Computed values

| Formula | Space group | Case | Functional | Result | observed |
|---|---|---|---|---|---|
| Mo₃NbTa₂ | I4/mmm | -2.25% (001) biaxial strain | DFT-r2SCAN | a-axis length 4.446 Å; lattice parameter c 19.70 Å; mass density 12.66 g/cc; average nearest-neighbor distance 2.761 Å; shortest Nb–neighbor distance in the first coordination shell 2.762 Å; longest Nb bond length in the first coordination shell 2.765 Å | - |
| InGa5B2As8 | R3m | - | DFT-r2SCAN | a-axis length 3.901 Å; lattice parameter c 77.20 Å; mass density 5.309 g/cc; average nearest-neighbor distance 2.327 Å | - |
| Pt₂MnSc | P4/mmm | -2.4% (001) biaxial strain | DFT-PBEsol | a-axis length 3.964 Å; lattice parameter c 3.814 Å; mass density 13.58 g/cc; average nearest-neighbor distance 2.751 Å; shortest Mn–neighbor distance in the first coordination shell 2.751 Å; longest Mn bond length in the first coordination shell 2.803 Å | - |
| Sc2Si4O11 | P-1 | +0.8% uniaxial strain along [100] | r²SCAN+D3(BJ) | a-axis length 5.331 Å; unit-cell parameter b 5.287 Å; lattice parameter c 9.813 Å; mass density 2.580 g/cc; average nearest-neighbor distance 1.666 Å; shortest Sc–neighbor distance in the first coordination shell 1.817 Å | - |
| In₃AgHf₄ | I4/mmm | - | DFT-r2SCAN | a-axis length 4.348 Å; lattice parameter c 17.54 Å; mass density 11.68 g/cc; average nearest-neighbor distance 3.067 Å | - |
| ordered K₂Na₀.₅Li₀.₅BP₂ | Cm | at p = 2 GPa | DFT-r2SCAN | a-axis length 11.80 Å; unit-cell parameter b 4.811 Å; lattice parameter c 11.69 Å; mass density 1.915 g/cc; average nearest-neighbor distance 2.349 Å; shortest B–neighbor distance in the first coordination shell 1.755 Å | - |
| C₈H₂₀Cu₂I₂N₄S₄ | P1̄ | -0.75% (010) biaxial strain | HSE06+D3 | a-axis length 7.372 Å; unit-cell parameter b 8.117 Å; lattice parameter c 9.305 Å; mass density 2.291 g/cc; average nearest-neighbor distance 1.284 Å; shortest N–neighbor distance in the first coordination shell 1.008 Å | C8H20Cu2I2N4S4 (P-1): a = 7.429, b = 8.076, c = 9.614 Å (single crystal, 296 K, single-crystal X-ray diffraction, on the paper's own axes) |
| TaZrHfSe₆ | P3m1 | +0.5% (0001) biaxial strain | r²SCAN+D3(BJ) | a-axis length 3.692 Å; lattice parameter c 18.55 Å; mass density 7.012 g/cc; average nearest-neighbor distance 2.651 Å; shortest Zr–neighbor distance in the first coordination shell 2.670 Å; longest Zr bond length in the first coordination shell 2.672 Å | - |
| C₂H₆Br₅SeTa | Cmc2₁ | - | r²SCAN+D3(BJ) | a-axis length 8.459 Å; unit-cell parameter b 12.28 Å; lattice parameter c 11.45 Å; mass density 3.850 g/cc; average nearest-neighbor distance 1.699 Å; shortest H–neighbor distance in the first coordination shell 1.085 Å | - |
| SiCl₃ | R3̄ | at p = 1 GPa | HSE06+D3 | a-axis length 6.123 Å; lattice parameter c 20.45 Å; mass density 2.018 g/cc; average nearest-neighbor distance 2.023 Å; shortest Cl–neighbor distance in the first coordination shell 2.023 Å; longest Cl bond length in the first coordination shell 2.023 Å | - |
| Fe2AlB2 | Cmmm | - | DFT-r2SCAN | a-axis length 2.892 Å; unit-cell parameter b 10.94 Å; lattice parameter c 2.865 Å; mass density 5.875 g/cc; average nearest-neighbor distance 2.000 Å; shortest B–neighbor distance in the first coordination shell 1.740 Å | a = 2.917, b = 11.033, c = 2.866 Å (single crystal, 293 K, single-crystal X-ray diffraction, on the paper's own axes) |
| IrCoLa | Imma | at p = 20 GPa | DFT-r2SCAN | a-axis length 5.041 Å; unit-cell parameter b 5.304 Å; lattice parameter c 7.053 Å; mass density 13.74 g/cc; average nearest-neighbor distance 2.652 Å; shortest Ir–neighbor distance in the first coordination shell 2.541 Å | - |
| AlRu₄Nb₂Ti | R3̄m | R3̄m ordering, 100% unlike pairs | DFT-r2SCAN | a-axis length 4.369 Å; lattice parameter c 21.52 Å; mass density 9.315 g/cc; average nearest-neighbor distance 2.668 Å | - |
| MAX-phase GaTi₂N | - | +1.5% [0001] uniaxial strain | DFT-r2SCAN | a-axis length 2.986 Å; lattice parameter c 13.45 Å; mass density 5.739 g/cc; average nearest-neighbor distance 2.259 Å; shortest N–neighbor distance in the first coordination shell 2.081 Å; longest N bond length in the first coordination shell 2.081 Å | unstrained GaTi2N (hexagonal, P63/mmc): a = 3.003 Å, density 5.75 g/cm³ (calculated from lattice parameters) |
| In₂Ni₅ | Cccm | -1.5% (001) biaxial strain | DFT-r2SCAN | a-axis length 6.183 Å; unit-cell parameter b 11.01 Å; lattice parameter c 5.380 Å; mass density 9.484 g/cc; average nearest-neighbor distance 2.454 Å; shortest In–neighbor distance in the first coordination shell 2.580 Å | - |
| Cu₄BeS₅ | R3m | -0.5% (112̄0) biaxial strain | DFT-r2SCAN | a-axis length 3.567 Å; lattice parameter c 44.92 Å; mass density 4.239 g/cc; average nearest-neighbor distance 2.190 Å; shortest S–neighbor distance in the first coordination shell 2.112 Å; longest S bond length in the first coordination shell 2.282 Å | - |
| ordered SrTa₀.₅Nb₀.₅NO₂ | P4cc | at p = 2.5 GPa | DFT-HSE06 | a-axis length 5.552 Å; lattice parameter c 8.444 Å; mass density 6.905 g/cc; average nearest-neighbor distance 2.047 Å; shortest N–neighbor distance in the first coordination shell 1.811 Å; longest N bond length in the first coordination shell 1.867 Å | - |
| Al₃Cu₂Ni₂ | I4mm | +1.2% (001) biaxial strain | DFT-r2SCAN | a-axis length 2.955 Å; lattice parameter c 19.47 Å; mass density 6.357 g/cc; average nearest-neighbor distance 2.483 Å; shortest Al–neighbor distance in the first coordination shell 2.425 Å; longest Al bond length in the first coordination shell 2.997 Å | - |
| Ag₆Ta₇ | R3̄m | - | DFT-PBEsol | a-axis length 5.184 Å; lattice parameter c 28.74 Å; mass density 14.25 g/cc; average nearest-neighbor distance 2.688 Å | - |
| calcium orthostannate | I4/mmm | at p = 16 GPa | DFT-HSE06 | a-axis length 3.872 Å; lattice parameter c 11.65 Å; mass density 4.998 g/cc; average nearest-neighbor distance 2.006 Å; Sn-site bond length averaged over the 6 nearest neighbours 1.959 Å | - |
| ordered Ti₀.₅Hf₀.₅N | R3̄m | - | DFT-r2SCAN | a-axis length 3.117 Å; lattice parameter c 15.11 Å; mass density 9.973 g/cc; average nearest-neighbor distance 2.188 Å; shortest Hf–neighbor distance in the first coordination shell 2.213 Å; longest Hf bond length in the first coordination shell 2.213 Å | - |
| W₃Ta₅ | Im3̄m | - | DFT-r2SCAN | a-axis length 6.490 Å; mass density 17.69 g/cc; average nearest-neighbor distance 2.810 Å | - |
| HgZnSTe | R3m | - | DFT-r2SCAN | a-axis length 4.268 Å; lattice parameter c 20.70 Å; mass density 6.495 g/cc; average nearest-neighbor distance 2.465 Å | - |
| CrZr₆As₂ | P6̄2m | at p = 5 GPa | DFT-r2SCAN | a-axis length 7.401 Å; lattice parameter c 3.588 Å; mass density 7.309 g/cc; average nearest-neighbor distance 2.724 Å; shortest Cr–neighbor distance in the first coordination shell 2.566 Å; longest Cr bond length in the first coordination shell 2.566 Å | - |